According to PET-OMat-S (machine-learned potential), Hf2ZrSn3N8 (space group C2/m) has a bulk modulus K of 173 GPa.
At the DFT-PBEsol level, the Ni<sub>6</sub>Ge<sub>2</sub>P (10-10) surface (space group P-62m) (15.9 Å film) shows a density of states within about 0.2 eV of the Fermi energy of 0.362 states/eV per atom.
According to DFT-r2SCAN, W<sub>2</sub>CSi (space group P-6m2) has a c<sub>13</sub> of 204.8 GPa, a c<sub>33</sub> of 608.9 GPa, a c<sub>44</sub> of 236.7 GPa, a polycrystalline Poisson's ratio ν (Hill average) of 0.248, a polycrystalline longitudinal sound velocity of 6.321 km/s and a polycrystalline shear wave velocity of 3.659 km/s.
According to DFT-r2SCAN, Cd<sub>3</sub>MgZn<sub>2</sub>O<sub>6</sub> (space group P31m) has a formation energy from the elements of -1.56 eV atom⁻¹.
At the DFT-r2SCAN level, MnFe (space group Pm-3m) (remark: doubtful) shows an average volume per atom of 13.4 Å³ per atom.
At the DFT-PBE level, the CaF2-type CoSi<sub>2</sub> (111) surface (9.3 Å film) shows a γ<sub>surf</sub> of 1.49 J/m2.
At the DFT-PBE level, BaNiO3-type BaTiS<sub>3</sub> shows an average volume per atom of 23.2 Å³ per atom. When BaTiS3 (P63/mmc) is measured, the volume is 22.92 Å³/atom (diffraction).
According to optB88-vdW, the (001) surface of scheelite-type BaWO4 (space group I41/a) (9.7 Å film) has an ionisation energy of 6.81 eV.
According to SCAN, HfVTe<sub>4</sub> (space group P2/m) has a density of states within about 0.4 eV of the Fermi energy of 0.412 states/eV per atom, a spin polarization near the Fermi level of 50.70 % and a largest local spin magnetic moment μ<sub>spin</sub> of 1.800 μ_B.
According to r2SCAN+D3(BJ), a 2D sheet of 24H-CdI<sub>2</sub> (4 layers) has a theoretical energy gap of 2.77 eV. Experiment gives CdI2 (P63mc) a band gap of 3.2 eV (an indirect gap, at an unstated temperature, by optical absorption, on a single crystal).
According to DFT-PBE, substitutional Zn on the Pt site (site 3 of 4) in NbMoPt<sub>4</sub>Si<sub>6</sub> (space group Pm) (1 in 8) (remark: doubtful: it includes the strain energy of another functional's geometry) has an energy of substitution of 1.51 eV.
According to DFT-HSE06, a 2D sheet of LaScTe<sub>3</sub> (space group P3m1) (1 layer) has a theoretical energy gap of 1.43 eV.